Calculated properties

K2Hg2I (space group No. 194)
functional: r²SCAN+rVV10
mean atomic volume: 36.9 Å^3/atom

CdInGaTe4 (space group I-4)
functional: GW (G0W0 from r²SCAN)
computed electronic band gap: 2.10 eV

BiTaO4 (space group No. 14)
functional: r²SCAN
mean atomic volume: 13.6 Å^3/atom
experiment: BiTaO4 (Pnna): volume = 13.72 Å³/atom (diffraction)

AgCd2InSe4 (space group No. 31)
functional: r²SCAN+rVV10
magnetization M: 0.00 μB/atom

NaAlI4 (space group Pmn21)
functional: r²SCAN+rVV10
remark: without LO-TO splitting
highest optical phonon frequency at Γ: 357 cm⁻¹

Hg(SCN)2 (space group No. 12)
functional: r²SCAN
mean atomic volume: 20.6 Å^3/atom
experiment: volume = 20.12 Å³/atom (diffraction)

fluorite-type PtIn2
functional: phonons alone in r²SCAN, at 300 K
300 K mean free path of conduction electrons: 17.4 nm

PbGaO(PO4) (space group P212121)
functional: r²SCAN
mean atomic volume: 13.3 Å^3/atom